Calculated properties

crystal  symmetry  system  functional  remark  atomic volume [Å^3/atom]  experiment
WMo2Ge2Si4  #12  -  GGA-PBEsol  -  13.8  -
Mg2Ga2S5  P-3m1  +1% biaxial strain in the (0001) plane  BEEF-vdW  -  21.5  -
Ta-Mo compound TaMo15  #221  (001) plane strained biaxially by +0.5%  r²SCAN  -  15.9  -
zirconium titanium silicide ZrTiSi  #62  -  MACE-MPA-0 (machine-learned potential)  -  17.5  -
PtTe  P63/mmc  -  r²SCAN  -  21.9  volume 19.93 Å³/atom (diffraction)
skippenite (Bi2Se2Te)  -  -  r²SCAN+D3(BJ)  -  30.8  volume 29.43 Å³/atom (diffraction)
titanium nickel silicide TiNi4Si5  #123  -  GGA-PBEsol  -  11.6  -
Hf-Fe-Pd compound HfFe2Pd9  #123  -  PET-OMat-S (machine-learned potential)  -  15.2  -
HfZrVSe6  R3  -  rVV10  -  24.2  -
MgCd2SSe2  #44  -  GGA-PBEsol  -  26.2  -
C14H10B2Cl4O4  P-1  -  vdW-DF3-opt2  -  11.6  -
Sr2CuPAs  Cmc21  -  GGA-PBEsol  -  25.5  -
C34H42N6NiS4  #2  -  r²SCAN+rVV10  doubtful: the cell isn't fully relaxed  10.0  volume 10.96 Å³/atom (296 K, diffraction)
magnesium zinc oxide MgZn5O6  #21  (010) plane strained biaxially by +0.8%  r²SCAN  -  11.9  -
MnNi6Ga  P-6m2  -  GGA-PBEsol  -  10.9  -
titanium rhenium sulfide TiReS4  #164  -  rev-vdW-DF2  -  18.4  -